{"formula": "Cd2SSe", "sg": "P-4m2", "xc": "GW (G0W0@PBE)", "theoretical minimum direct energy gap [eV]": 1.462}
{"formula": "CdGeO3", "sg": "R-3c", "case": "+2% biaxial strain in the (0001) plane, other dimensions held", "xc": "HSE06@PBE", "theoretical minimum direct energy gap [eV]": 2.235}
{"formula": "Mg2SSe", "sg": "P3m1", "case": "+2% uniaxial strain along [0001], other dimensions held", "xc": "GW (G0W0@PBE)", "theoretical minimum direct energy gap [eV]": 4.269}
{"formula": "Hf3SnO8", "sg": "Amm2", "xc": "HSEsol", "theoretical minimum direct energy gap [eV]": 4.596}
{"formula": "BaMg2Bi2", "sg": "P-3m1", "case": "-1.5% biaxial strain in the (0001) plane", "xc": "PBE+D3(BJ)", "theoretical minimum direct energy gap [eV]": 0.560}
{"formula": "InGaN2", "sg": "P3m1", "case": "-1.5% uniaxial strain along [11-20], other dimensions held", "experiment": "In0.5Ga0.5N (alloy, wurtzite, P63mc): band gap = 1.75 eV (film, 295 K, optical absorption)", "xc": "GW (G0W0@PBE)", "theoretical minimum direct energy gap [eV]": 0.881}
{"formula": "Sb2Te3", "case": "atomically thin sheet", "xc": "HSE06 hybrid DFT", "theoretical minimum direct energy gap [eV]": 1.282}
{"formula": "GeSi7", "sg": "Amm2", "case": "at 1.5 GPa", "xc": "DFT-LDA", "theoretical minimum direct energy gap [eV]": 0.568}
{"formula": "wurtzite ZnS", "sg": "P6_3mc", "case": "+1% biaxial strain in the (10-10) plane", "experiment": "unstrained ZnS (2H, P63mc): band gap = 3.91 eV (2 K, gap at Gamma)", "xc": "DFT (PBE)", "theoretical minimum direct energy gap [eV]": 1.962}
{"formula": "Sr2TiSnO6", "sg": "P4/mmm", "case": "+2.25% shear strain between [001] and [100]", "xc": "DFT-LDA", "theoretical minimum direct energy gap [eV]": 2.980}
{"formula": "HfSi2O6", "sg": "C2", "xc": "mBJ", "theoretical minimum direct energy gap [eV]": 7.851}
{"formula": "cubic SrTiO3", "sg": "Pm-3m", "case": "+1% uniaxial strain along [110]", "experiment": "unstrained SrTiO3 (cubic perovskite, Pm-3m): smallest direct gap = 3.75 eV (Γ-Γ)", "xc": "HSE06 hybrid DFT", "theoretical minimum direct energy gap [eV]": 3.656}
{"formula": "CuCo4AlSe8", "sg": "F-43m", "xc": "HSE06 hybrid DFT", "theoretical minimum direct energy gap [eV]": 1.701}
{"formula": "S", "sg": "P3_121", "xc": "GW (G0W0@PBE)", "theoretical minimum direct energy gap [eV]": 3.187}
{"formula": "CuGaW2O8", "sg": "P2", "case": "-3.6% uniaxial strain along [001], other dimensions held", "xc": "r2SCAN+D3(BJ)", "theoretical minimum direct energy gap [eV]": 0.840}
{"formula": "HgTe", "sg": "P3_221", "experiment": "HgTe (F-43m): band gap = 0 eV (a semimetal, at an unstated temperature)", "xc": "PBE+D3(BJ)", "theoretical minimum direct energy gap [eV]": 0.543}